Simulation summary

We ran MACE-MPA-0 (machine-learned potential) on germanium(IV) oxide (C222_1) and found that its volume is 17.3 Å³/atom. When GeO2 (P42/mnm) is measured, the volume is 9.21 Å³/atom (diffraction).
When CsPbBr2Cl (P4/mmm) (+1.6% biaxial strain in the (100) plane, other dimensions held) is calculated with rSCAN, the calculated smallest direct gap is 2.090 eV. In the lab, unstrained CsPbBr2Cl (alloy, Pnma) shows a band gap of 2.59 eV.
We ran revPBE+D3(BJ) on silver aluminum ditelluride (I-42d) and found that its calculated smallest direct gap is 1.110 eV. In experiments on it, the band gap is 2.27 eV (300 K, room-temperature measurement quoted from Tell et al.).
We ran r2SCAN on PtBiSb (R3) and found that its lattice constant a is 9.382 Å, its lattice constant c is 11.52 Å, its density is 11.94 g/cm³, its mean distance to the nearest neighbour is 2.725 Å, its shortest distance from Sb to its first shell of neighbours is 2.677 Å and its longest distance from Sb to its first shell of neighbours is 2.919 Å.
We ran PBEsol on C15 KBi2 (+3.6% biaxial strain parallel to (001)) (remark: doubtful: the k-mesh, or the interpolation on it, may be too coarse) and found that its energy relative to the unstrained cell is 5.203 meV/atom and its mean in-plane stress, positive in tension is 1.056 GPa.
We ran PBEsol on lanthanum lutetium oxide (P3m1) (+0.75% biaxial strain parallel to (0001)) and found that its calculated smallest direct gap is 4.400 eV. Measurements on unstrained LaLuO3 (perovskite, Pnma) find an optical gap of 5.6 eV.
We ran HSE06 on FePI (Pmn2_1) (constrained to the FeAsI lattice) and found that its calculated band gap is 1.17 eV.
We ran r2SCAN on zinc-blende ZnS (F-43m) and found that its volume is 19.4 Å³/atom. Experiment gives it a volume of 19.09 Å³/atom (diffraction).
We ran PBE on NbSi4C5 (R3m) and found that its density of states within about 0.2 eV of the Fermi level is 0.254 states/eV per atom.
When ordered GaSe0.5S0.5 (P3m1) (under uniaxial strain of +2% in the [1-100] direction) is calculated with PBE+D3(BJ), the mean electron mass is 0.16 m_e.
We ran PW91 on t-hafnium(IV) oxide ((001) biaxial strain, ε∥ = -3.6%, ε⊥ = 0) and found that its calculated smallest direct gap is 4.885 eV. Experiment gives unstrained HfO2 (phase not stated) a smallest direct gap of 5.9 eV.
We ran HSE06 on ordered Zn0.5Cd0.5Sc2O4 (F-43m) (constrained to the ZnCdIn4O8 lattice) and found that its calculated band gap is 4.42 eV.
When K2PdC2 (P-3m1) (-2.25% biaxial strain in the (10-10) plane, other dimensions held) is calculated with WC (remark: doubtful), the mean electron mass is 0.33 m_e.
When ordered In0.25Ga0.75Se (P3m1) (-1% biaxial strain parallel to (0001)) is calculated with SevenNet-l3i5+D3(BJ) (machine-learned potential) (remark: without LO-TO splitting), the top optical phonon is 283 cm-1.
We ran PBE on TiNbO4 (P2_1/c) (constrained to the AlNbO4 lattice) and found that its largest spin moment on one atom is 0.322 μB.
We ran SevenNet-l3i5 (machine-learned potential) on KLaTi2O6 (Fm-3m) and found that its energy of formation is -3.00 eV/atom.